Cs₂LiInCl₆ [R-3m] by HSE06@PBE → calculated min. direct gap 4.735 eV
CdSbS2Br [C2/m], +1.5% uniaxial strain along [100] by r2SCAN meta-GGA → largest S–ligand distance in the first coordination shell 3.009 angstrom, average transverse strain -0.349 %
InGaPAs [Pmm2], -0.75% isotropic strain within the (001) plane by DFT (PBE) → lowest optical phonon frequency at Γ (imaginary shown as negative) 64.97 cm^-1
alpha-AlF₃ by PET-OMat-S+D3(BJ) (machine-learned potential) → bulk modulus K 39 GPa; vs measured: bulk modulus 53.06 GPa (powder, 295 K, diamond-anvil X-ray diffraction)
Sr₃TiRuO₇ [I4mm], -4.5% isotropic strain within the (110) plane by r2SCAN+rVV10 (remark: doubtful) → max. atomic spin moment m_s 1.403 μ_B
Sn₂Si₃CGe₄ [R3m] by PET-MAD-S 1.6 (machine-learned potential) → lowest optical phonon frequency at Γ (imaginary shown as negative) 35.13 cm^-1
HfSiC₂ [R3m], +1% uniaxial deformation along [1-100] by HSE06@PBE → calculated energy gap 2.00 eV
Pb2RuTaO6 [Pmm2] by SevenNet-0 (machine-learned potential) (remark: doubtful: it includes the strain energy of another functional's geometry) → formation energy -1.63 eV per atom
orthorhombic GeS, -2% uniaxial deformation along [010] by rev-vdW-DF2 → average volume per atom 20.8 A^3/atom; vs measured: unstrained GeS (Pnma): volume 20.54 Å³/atom (diffraction)
SrF2 [Pnma] by HSE06@PBE → calculated energy gap 9.09 eV
MnCr₂S₄ [C2/m], +1.2% uniaxial deformation along [010] by revTPSS → max. atomic spin moment m_s 3.874 μ_B; vs measured: unstrained MnCr2S4 (Fd-3m): ordered moment 4.7 μB (powder, for Mn, 4.2 K, neutron diffraction)
CdV₂N₂O₁₀ [Fdd2] by PBE+U → net magnetic moment μ 0.13 μB/atom
AuGaTe₂ [R3m] by PET-OMat-S (machine-learned potential) → Hill shear modulus 11.87 GPa, Young's modulus (Voigt–Reuss–Hill average) 32.52 GPa, c11 64.54 GPa, c12 44.85 GPa, c13 22.66 GPa, c33 66.43 GPa
SrHfO₃ [Pm-3m], external pressure of 20 GPa by GLLB-SC (remark: doubtful) → hole effective mass m_h* harmonically averaged over directions 1.447 m_0
wurtzite GaAs [P6₃mc], -0.75% uniaxial deformation along [0001] by GW (G₀W₀@PBE) → calculated min. direct gap 1.155 eV; vs measured: unstrained GaAs (cubic, F-43m): band gap 1.4 eV (298 K)
WMoS4, sheet, +1.5% uniaxial strain along a shortest lattice vector by HSE06 hybrid DFT → calculated min. direct gap 2.160 eV
Si3Ge3N8 [Pm], +0.5% biaxial strain in the (001) plane by CHGNet 0.3.0 (machine-learned potential) → ΔE vs. the undeformed cell 0.451 meV/atom, mean in-plane stress σ_∥ (positive = tensile) 1.239 GPa
Ge₂TeSe [Pmc2₁] by vdW-DF-cx → calculated energy gap 0.39 eV
rock-salt TaC [Fm-3m] by DFT (PBE) → electronic density of states near the Fermi level (within about 0.2 eV) 0.316 states/eV per atom, mean Fermi velocity ⟨v_F⟩ 9.647 10⁵ m/s
TiC [P-6m2] by TPSS (remark: doubtful: it includes the strain energy of another functional's geometry) → formation energy -0.31 eV per atom; vs measured: TiC (NaCl type, Fm-3m): formation enthalpy -185 kJ/mol (298 K)
TlAlSSe [R3m], +1.5% isotropic strain within the (0001) plane by optB88-vdW → ΔE vs. the undeformed cell 3.689 meV/atom, mean in-plane stress σ_∥ (positive = tensile) 1.638 GPa
Mg₄CePtAg₂ [R-3m], -1.5% uniaxial deformation along [11-20] by DFT (PBEsol) → cell parameter along the c axis 26.40 angstrom, D_calc 6.602 g/cm^3, average nearest-neighbor distance 2.728 angstrom, distance from platinum to the closest atom in its first coordination shell 2.559 angstrom, largest Pt–ligand distance in the first coordination shell 2.794 angstrom, average transverse strain 0.606 %
YZnGaO₄ [R3m], +0.8% isotropic strain within the (10-10) plane by DFT (PBEsol) → ΔE vs. the undeformed cell 0.874 meV/atom, mean in-plane stress σ_∥ (positive = tensile) 1.918 GPa
Pb₂O₃ [Cmcm] by PET-MAD-S 1.6 (machine-learned potential) → average volume per atom 15.4 A^3/atom; vs measured: Pb2O3 (P21/c): volume 15.28 Å³/atom (diffraction)